## AuK2Cs3As2 (11-20) surface in R-3m, 14.9 Å thick film
HISS results
IP: 2.43 eV

## ReOF2 in C2/m, freestanding sheet, 2 monolayers
r²SCAN+rVV10 results
density of states N(E) averaged over approximately EF ± 0.2 eV: 0.179 states/eV per atom

## ordered Hf0.5Zr0.375Ti0.125 in Pmn21, W replacing Zr (W_Zr) (site 1 of 2), 1 of 12 replaced
PBEsol results
density of states N(E) averaged over approximately EF ± 0.4 eV: 1.110 states/eV per atom

## BaSe3 in Cmcm, S replacing Se (S_Se) (4-fold site), S doping level: 16.7%
HSE06 results
unit-cell parameter a: 8.405 Å
b-axis length: 10.96 Å
cell length c: 5.947 Å
doped-site bond distance d_avg, averaged over the 2 nearest neighbours: 2.225 Å
relative change in volume per atom: -0.751 %

## In2NP in P3m1, S replacing N (S_N) (site 2 of 4), 1 of 12 replaced
r2SCAN results
unit-cell parameter a: 3.887 Å
cell length c: 25.40 Å
doped-site bond distance d_avg, averaged over the 4 nearest neighbours: 2.642 Å
relative change in volume per atom: 2.103 %

## ScSrAs in P4/nmm
r²SCAN+SOC results
density of states N(E) averaged over approximately EF ± 0.2 eV: 0.705 states/eV per atom

## Al6Ni2CoRu3 in Amm2, Pd replacing Ru (Pd_Ru) (next to 8 Al, 2 Co, 1 Ni and 3 Ru), 1 of 6 replaced
MACE-MPA-0 (machine-learned potential) results
substitution energy E_sub: -0.38 eV

## AgSn2As3 in Cc, Ge substituting for As (site 1 of 3), 1 in 18
PBEsol results
substitution energy E_sub: 0.34 eV

## WTa11 (010) surface in Cmmm, 20.8 Å thick film
r²SCAN+SOC results
density of states N(E) averaged over approximately EF ± 0.2 eV: 1.175 states/eV per atom

## Ni2Co3Rh in P3m1
PBEsol results
V/N: 11.1 A^3/atom

## BaTeSe2 (001) surface in C2/c, 10.8 Å thick film
MGGAC results
IP: 5.40 eV

## SrSiO3 in Pm-3m, Pb replacing Sr (Pb_Sr), 1 of 8 replaced
PBEsol results
unit-cell parameter a: 3.659 Å
doped-site bond distance d_avg, averaged over the 12 nearest neighbours: 2.612 Å
relative change in volume per atom: 0.596 %

## Ag5ScY4 in P4/mmm
PET-OMAD-S (machine-learned potential) results
remark: without LO-TO splitting
top zone-centre optical mode: 187 1/cm

## LaW8C9 in R3m, close pair
r2SCAN results
unit-cell parameter a: 8.986 Å
cell length c: 17.21 Å
d_min(La–La): 2.787 Å

## MnCo4Ge6 in I-42m, (001) surface, 12.8 Å film
PBEsol results
magnetic moment: 0.42 μ_B/atom

## NbLaO4 in I41/a, Rh replacing Nb (Rh_Nb), 1 of 8 replaced
vdW-DF3-opt2 results
computed maximum bandgap in the neighbourhood of the Fermi energy: 1.488 eV
computed ε(lowest unoccupied) − ε(highest occupied): 1.014 eV
measured: NbLaO4 (C2/c): optical gap 4.35 eV (from a fit that allows for excitons, at an unstated temperature, by diffuse reflectance, on a powder)